Simulation summary

[PBEsol] CuSn₂ in #225: polarization-averaged intraband plasma energy = 8.823 eV, directionally averaged resistivity–mean free path product = 8.259 10⁻¹⁶ Ω m²
[MACE-MPA-0 (machine-learned potential)] In₃SbSe₂ in #139, +0.8% axial strain in the [110] direction: E(ε) − E(0) = 0.384 meV atom⁻¹, longitudinal stress in uniaxial tension (+) or compression (−) = 0.561 GPa
[TPSSh] CuPt-ordered Ga₂PAs: calculated minimum direct energy gap = 1.753 eV; vs observed: GaP0.5As0.5 (alloy, F-43m): smallest direct gap 2.04 eV (polycrystal, 1e+17 carriers per cm³, 300 K, electroreflectance)
[SOGGA] BaCuAl6 in P4/mmm: calculated bandgap energy = 0.00 eV
[DD-r²SCANH] aluminum orthoniobate (AlNbO₄) in #65, biaxially strained by +2% in the (100) plane: calculated minimum direct energy gap = 3.761 eV
[PBEsol+D3(BJ)] CdZn₅S₄Se₂ in #156: me* = 0.14 m_0
[PET-OMAD-S (machine-learned potential)] Zr₂HgI₂Br₂ in #12: isotropic shear modulus μ (Hill approximation) = 8.18 GPa, modulus of elasticity (Hill average) = 20.48 GPa, Poisson's ratio (Hill) = 0.251, longitudinal wave velocity of the polycrystalline aggregate = 2.036 km s⁻¹, aggregate shear-wave velocity VS = 1.174 km s⁻¹, θD^el = 122.5 K
[vdW-DF-cx] L12 Fe₃Ga, +4.5% shear, axes [001] and [110]: magnetic moment = 1.71 μ_B/atom
[PET-OMat-S+D3(BJ) (machine-learned potential)] Be₂SnZn₂S₅ in #44 (remark: doubtful: the cell is unstable against strain in DFT): isotropic shear modulus μ (Hill approximation) = 28.78 GPa, modulus of elasticity (Hill average) = 74.13 GPa, Poisson's ratio (Hill) = 0.288, longitudinal wave velocity of the polycrystalline aggregate = 5.021 km s⁻¹, aggregate shear-wave velocity VS = 2.740 km s⁻¹, θD^el = 343.8 K
[PBEsol] GaAl2N2Sb in P21 (remark: doubtful): average ε∞ = 12.34, orientationally averaged refractive index in the long-wavelength limit = 3.513
[PBEsol] Na₄ZnAs₂ in #166: formation enthalpy = -0.38 eV/atom
[PET-OMat-S (machine-learned potential)] cubic barium silicide, biaxially strained by +1.2% in the (001) plane: E(ε) − E(0) = 1.692 meV atom⁻¹, average of the two in-plane principal stresses (tension taken as positive) = 0.861 GPa
[PBEsol] RbScZnBr3Cl3 in P1: formation enthalpy = -1.71 eV/atom
[r²SCAN] K₂NaLiSe₂ in #115: formation enthalpy = -1.34 eV/atom
[PBEsol] RuCuAl₄ in #166: volume per atom = 16.2 A^3/atom
[rVV10] Sn2SSeTe2 in P3m1 (remark: without LO-TO splitting): highest phonon wavenumber at q = 0 (without LO–TO splitting) = 229 1/cm
[PET-OMat-S (machine-learned potential)] Rb3Bi3Te2SSe3 in Cm: lowest zone-center optical phonon frequency (negative if imaginary) = 33.65 1/cm
[PBEsol] BaTaNbO₆ in #8: average ε∞ = 4.089, orientationally averaged refractive index in the long-wavelength limit = 2.022
[HSE06] gallium monoarsenide (GaAs), +4.5% axial strain in the [001] direction: calculated minimum direct energy gap = 1.074 eV; vs observed: unstrained GaAs (zincblende, F-43m): band gap 1.42 eV (300 K, spectroscopic ellipsometry)
[r²SCAN+rVV10] Y₂Fe₂BC in #74: formation enthalpy = -0.21 eV/atom
[PBEsol] beta-beryllium monoxide, biaxially strained by -2% in the (110) plane: volume per atom = 6.9 A^3/atom; vs observed: unstrained BeO (P42/mnm): volume 6.97 Å³/atom (diffraction)
[LDA] Sc9Ni2Pd in Immm (remark: doubtful: it includes the strain energy of another functional's geometry): ΔE_mix vs. Immm Sc₃Ni and Immm Sc₃Pd = 4.782 meV atom⁻¹
[r²SCAN] VRuGe in P-6m2, on the lattice of NbRuGe: lowest zone-center optical phonon frequency (negative if imaginary) = 87.28 1/cm
[PBEsol] Ti₂GaN in #166: lowest zone-center optical phonon frequency (negative if imaginary) = 133.3 1/cm
[HSE06] Rb₂PdH₆ in #225, +1.6% strain along [110], no Poisson relaxation: calculated bandgap energy = 4.51 eV
[PET-OMAD-S+D3(BJ) (machine-learned potential)] LiBa₄CuC₂O₁₀ in #121, +1.5% strain along [100], no Poisson relaxation: lowest zone-center optical phonon frequency (negative if imaginary) = 68.46 1/cm
[MEAM (force field)] FeCoNi₂ in #123, +2% (001) biaxial strain, out-of-plane dimension fixed (remark: without LO-TO splitting): highest phonon wavenumber at q = 0 (without LO–TO splitting) = 273 1/cm
[optB86b-vdW] Ti₂Zr₂BiSb in #63 (remark: doubtful: it includes the strain energy of another functional's geometry): formation enthalpy = -0.34 eV/atom
[GAM] BaAu2PbTe4 in I222 (remark: doubtful: it relaxed to a cell whose proportions differ from the given one's by over 8%): calculated minimum direct energy gap = 0.332 eV
[r²SCAN+rVV10] Cr₃Al in #225, with the lattice vectors of Co₃Al (remark: doubtful): magnetic moment = 0.74 μ_B/atom
[MACE-MPA-0 (machine-learned potential)] Mg₆GeO₈ in #225: formation enthalpy = -2.65 eV/atom
[PET-MAD-S 1.6 (machine-learned potential)] Ge₃S₂Te in #164: volume per atom = 22.1 A^3/atom